[r²SCAN] Bi3GaS3Te3 (Pm): energy at which optical absorption first reaches 10 per micrometre = 1.806 eV, optical reflectance for 589 nm light = 46.86 %, n(589 nm) = 4.970, extinction coefficient at 589 nm = 1.330, n(193 nm) = 0.948, extinction coefficient at 193 nm = 1.571
[r2SCANh] Bi2Te3 (Fmm2): theoretical energy gap = 1.0 eV; vs measured: Bi2Te3 (rhombohedral, R-3m): band gap 0.14 eV (ceramic, 300 K, FTIR optical absorption)
[GGA-PBEsol] ScPd2Sb (Immm): near-Fermi-level density of states (DOS, window half-width ≈ 0.4 eV) = 0.284 states/eV per atom, E − E(Fm-3m) = -12.14 meV atom⁻¹
[WC] MnCo5Ga4 (P4/mmm): theoretical energy gap = 0.0 eV